Computed values

| compound | symmetry | system | lab value | theory | remark | result |
|---|---|---|---|---|---|---|
| tetragonal CS₂ | P4₂/mnm | at 4.5 GPa | - | DD-r2SCANH | - | calculated direct gap E_g,dir 3.943 eV |
| orthorhombic BaGa₂Se₂Te₂ | Cccm | - | - | PBEsol | - | hole conductivity effective mass (directional harmonic mean) 0.566 m0; arithmetic mean of the Voigt and Reuss shear moduli 15.54 GPa; aggregate Young's modulus Y (VRH) 39.10 GPa; Poisson's ratio from the Hill-averaged bulk and shear moduli 0.258; isotropic aggregate V_P 3.025 km/s |
| triclinic CuMnO₂ | P1̄ | -1% biaxial strain in the (001) plane | - | r2SCAN | - | calculated E_gap 0.87 eV |
| orthorhombic Zn₂MnPN₄ | Amm2 | - | - | LDA | - | maximum spin magnetic moment on a single atom 3.345 μB |
| C18H10Br2O2S2 | P21/c | - | - | rVV10 | - | effective mass of electrons 1.33 m0 |
| RbZn2I5 | C2 | - | - | r2SCAN | - | hole conductivity effective mass (directional harmonic mean) 1.069 m0 |
| tetragonal LaNiRuGe₂ | I4̄m2 | - | - | MACE-MPA-0 (machine-learned potential) | - | E_f -0.66 eV/atom |
| orthorhombic SnPtO₄ | Cmmm | +0.75% biaxial strain in the (100) plane | - | r2SCAN+D3(BJ) | - | volume per atom 11.6 Å³/atom |
| monoclinic V₁₀Ru | C2/m | - | - | PET-OMat-S (machine-learned potential) | - | volume per atom 13.4 Å³/atom |
| tetragonal PbO | P4/nmm | - | volume 19.88 Å³/atom (300 K, diffraction) | r2SCAN+rVV10 | - | volume per atom 18.4 Å³/atom |
| trigonal MgBeSe₂ | P3m1 | - | - | PBEsol | without LO-TO splitting | top zone-centre optical mode 508 1/cm |
| rhombohedral H₄MnAs₃NS₆ | R3 | - | band gap 2.08 eV (optical absorption edge) | HISS | - | calculated E_gap 3.40 eV |